{"compound": "orthorhombic InNa", "space_group": "Pmmn", "method": "PW91", "theoretical energy band gap [eV]": 0.00}
{"compound": "tetragonal Al2BiLaO6", "space_group": "I-42m", "method": "HSE06@PBE", "theoretical energy band gap [eV]": 3.86}
{"compound": "tetragonal Hf2PbSrO6", "space_group": "I-42m", "method": "mBJ", "theoretical energy band gap [eV]": 4.56}
{"compound": "tetragonal NbTaK2O6", "space_group": "P4/mmm", "method": "HSE06", "theoretical energy band gap [eV]": 2.88, "expt.": "KTa0.5Nb0.5O3 (alloy): band gap 3.6 eV"}
{"compound": "orthorhombic AlAg", "space_group": "Cmmm", "system": "at 2.5 GPa", "method": "r2SCAN+D3(BJ)", "theoretical energy band gap [eV]": 0.00}
{"compound": "monoclinic NbYO4", "space_group": "P2/c", "method": "PBEsol", "theoretical energy band gap [eV]": 3.38, "expt.": "NbYO4 (C2/c): optical gap 4.4 eV (luminescence excitation spectrum)"}
{"compound": "MoSTe", "system": "sheet", "method": "PBE", "theoretical energy band gap [eV]": 1.16}
{"compound": "hexagonal ScBN2", "space_group": "P-62m", "method": "LDA", "theoretical energy band gap [eV]": 0.00}
{"compound": "trigonal ZnCdSSe", "space_group": "P3m1", "method": "revTPSS", "theoretical energy band gap [eV]": 0.94, "expt.": "Cd0.5Zn0.5S0.5Se0.5 (wurtzite, P63mc): band gap 2.43 eV (film, 300 K, optical transmission)"}
{"compound": "trigonal ordered Zr0.25Ti0.75Re2", "space_group": "P3m1", "method": "PBEsol", "theoretical energy band gap [eV]": 0.00}
{"compound": "GeSi2N4", "space_group": "P21/m", "system": "+1.6% biaxial strain in the (001) plane", "method": "HSE06@PBE", "theoretical energy band gap [eV]": 4.64}
{"compound": "rhombohedral Al2YLaO6", "space_group": "R32", "system": "+1% biaxial strain in the (0001) plane", "method": "PBEsol", "theoretical energy band gap [eV]": 4.49}
{"compound": "GeS", "system": "sheet, +1.6% uniaxial strain in its plane, at right angles to a shortest lattice vector", "method": "HSE06@PBE", "theoretical energy band gap [eV]": 1.86}
{"compound": "cubic ScCs3I6", "space_group": "Fm-3m", "method": "HSE06", "theoretical energy band gap [eV]": 3.68}
{"compound": "Ta2Nb3P5", "space_group": "R-3m", "method": "r²SCAN", "theoretical energy band gap [eV]": 0.00}
{"compound": "Pd", "system": "at 7.5 GPa", "method": "WC", "theoretical energy band gap [eV]": 0.00, "expt.": "Pd (Fm-3m) at ambient pressure: band gap 0 eV (a metal, no gap)"}